## tungsten digermanide (I4/mmm, No. 139)
optB86b-vdW results
near-Fermi-level density of states (DOS, window half-width ≈ 0.2 eV): 0.292 states/eV per atom
average electron speed at the Fermi level: 4.525 10⁵ m/s

## PaSb2 (P4/nmm), (100) surface, 4.3 Å film
GGA-PBEsol results
near-Fermi-level density of states (DOS, window half-width ≈ 0.2 eV): 1.008 states/eV per atom

## Zr4CN (010) surface (Cmmm, No. 65), 15.3 Å thick layer
GGA-PBE results
near-Fermi-level density of states (DOS, window half-width ≈ 0.2 eV): 0.682 states/eV per atom

## WMo (010) surface (Cmmm, No. 65), 6.7 Å thick layer
GGA-PBE results
remark: doubtful
near-Fermi-level density of states (DOS, window half-width ≈ 0.2 eV): 1.083 states/eV per atom

## Fe3Co2Al (110) surface (P4/mmm, No. 123), 3.9 Å thick layer
GGA-PBE results
near-Fermi-level density of states (DOS, window half-width ≈ 0.2 eV): 0.703 states/eV per atom
spin polarization near E_F: -44.19 %
largest on-site spin moment: 2.885 μ_B

## SiO2, (100) film, about 13 Å thick, with Se for the outermost O
PBEsol+D3(BJ) results
remark: doubtful
near-Fermi-level density of states (DOS, window half-width ≈ 0.2 eV): 0.060 states/eV per atom

## NbSSe (R3m, No. 160), two-dimensional crystal, number of layers: 1
vdW-DF-cx results
near-Fermi-level density of states (DOS, window half-width ≈ 0.2 eV): 0.928 states/eV per atom

## Ti2Ni2GeSi (100) surface (Pmn21, No. 31), 5.5 Å thick layer
optB88-vdW results
near-Fermi-level density of states (DOS, window half-width ≈ 0.2 eV): 1.241 states/eV per atom

## PtSTe (P3m1), sheet, 4 layers
DFT-LDA results
near-Fermi-level density of states (DOS, window half-width ≈ 0.2 eV): 0.291 states/eV per atom

## Ni2PAs (11-20) surface (P-6m2, No. 187), 3.5 Å thick layer
GGA-PBE results
near-Fermi-level density of states (DOS, window half-width ≈ 0.2 eV): 0.529 states/eV per atom

## cobalt metal, slab cut parallel to the (111) plane, thickness ≈ 8 Å, Pd substituted for the outermost Co
GGA-PBEsol results
near-Fermi-level density of states (DOS, window half-width ≈ 0.2 eV): 0.864 states/eV per atom
spin polarization near E_F: -54.33 %
largest on-site spin moment: 1.813 μ_B

## Si2CGe (11-20) surface (P3m1, No. 156), 5.2 Å thick layer
DFT-LDA results
near-Fermi-level density of states (DOS, window half-width ≈ 0.2 eV): 0.506 states/eV per atom

## IrSn2 (111) surface (Fm-3m, No. 225), 11.0 Å thick layer
GGA-PBEsol results
near-Fermi-level density of states (DOS, window half-width ≈ 0.2 eV): 0.645 states/eV per atom

## monoclinic tricobalt tetraselenide (001) surface, 5.3 Å thick layer
DFT-LDA results
near-Fermi-level density of states (DOS, window half-width ≈ 0.2 eV): 0.855 states/eV per atom
spin polarization near E_F: -7.60 %
largest on-site spin moment: 0.616 μ_B

## B2 NiMn (Pm-3m), (110) surface, 10.1 Å film
vdW-DF2 results
near-Fermi-level density of states (DOS, window half-width ≈ 0.2 eV): 0.573 states/eV per atom
spin polarization near E_F: -35.89 %
largest on-site spin moment: 3.827 μ_B

## titanium disilicide, slab cut parallel to the (001) plane, thickness ≈ 9 Å, Ta substituted for the outermost Ti
MS2 results
near-Fermi-level density of states (DOS, window half-width ≈ 0.2 eV): 0.637 states/eV per atom

## α-calcium metal (110) surface, 13.5 Å thick layer
GGA-PBE results
near-Fermi-level density of states (DOS, window half-width ≈ 0.2 eV): 1.374 states/eV per atom

## aluminium, slab cut parallel to the (111) plane, thickness ≈ 12 Å, Cu substituted for the outermost Al
revPBE results
remark: doubtful: the k-mesh, or the interpolation on it, may be too coarse
near-Fermi-level density of states (DOS, window half-width ≈ 0.2 eV): 0.307 states/eV per atom

## RhCo2 (10-10) surface (P-3m1, No. 164), 6.8 Å thick layer
GGA-PBE results
near-Fermi-level density of states (DOS, window half-width ≈ 0.2 eV): 1.362 states/eV per atom
spin polarization near E_F: -44.91 %
largest on-site spin moment: 1.961 μ_B

## C38-type manganese aluminum germanide (100) surface, 9.6 Å thick layer
DFT-LDA results
near-Fermi-level density of states (DOS, window half-width ≈ 0.2 eV): 0.550 states/eV per atom
spin polarization near E_F: -15.48 %
largest on-site spin moment: 3.033 μ_B

## rutile-type ruthenium oxide (001) surface, 4.6 Å thick layer
GGA-PBE results
near-Fermi-level density of states (DOS, window half-width ≈ 0.2 eV): 0.646 states/eV per atom

## NbReSi (10-10) surface (P-62m, No. 189), 11.9 Å thick layer
GGA-PBE results
near-Fermi-level density of states (DOS, window half-width ≈ 0.2 eV): 0.524 states/eV per atom

## elemental silicon, slab cut parallel to the (001) plane, thickness ≈ 10 Å, Ge substituted for the outermost Si
DFT-LDA results
remark: doubtful
near-Fermi-level density of states (DOS, window half-width ≈ 0.2 eV): 0.388 states/eV per atom

## orthorhombic manganese monophosphide (Pnma, No. 62)
r2SCAN meta-GGA results
near-Fermi-level density of states (DOS, window half-width ≈ 0.2 eV): 0.454 states/eV per atom
spin polarization near E_F: -38.70 %
largest on-site spin moment: 1.824 μ_B
lab value: ordered moment 1.3 μB (for Mn)

## Ti3CN2 (10-10) surface (P-3m1, No. 164), 10.5 Å thick layer
vdW-DF-cx results
near-Fermi-level density of states (DOS, window half-width ≈ 0.2 eV): 0.395 states/eV per atom

## Fe5Ni (Cmmm, No. 65)
GGA-PBE results
near-Fermi-level density of states (DOS, window half-width ≈ 0.2 eV): 0.997 states/eV per atom
spin polarization near E_F: 10.60 %
largest on-site spin moment: 2.456 μ_B

## ZrGeSi (C2/c)
GGA-PBE results
near-Fermi-level density of states (DOS, window half-width ≈ 0.2 eV): 0.319 states/eV per atom

## copper monoxide (101) surface (P42/mmc, No. 131), 12.6 Å thick layer
r2SCAN meta-GGA results
near-Fermi-level density of states (DOS, window half-width ≈ 0.2 eV): 0.569 states/eV per atom

## SnGe3 (C2/m, No. 12)
PBE+D3(BJ) results
near-Fermi-level density of states (DOS, window half-width ≈ 0.2 eV): 0.085 states/eV per atom

## MnP-type iridium monosilicide (Pnma, No. 62)
WC results
near-Fermi-level density of states (DOS, window half-width ≈ 0.2 eV): 0.370 states/eV per atom

## Pd2BiSb (11-20) surface (P-6m2, No. 187), 10.5 Å thick layer
GGA-PBEsol results
near-Fermi-level density of states (DOS, window half-width ≈ 0.2 eV): 0.529 states/eV per atom

## Pt2Mo-type VNi2 (001) surface, 11.3 Å thick layer
GGA-PBE results
near-Fermi-level density of states (DOS, window half-width ≈ 0.2 eV): 1.196 states/eV per atom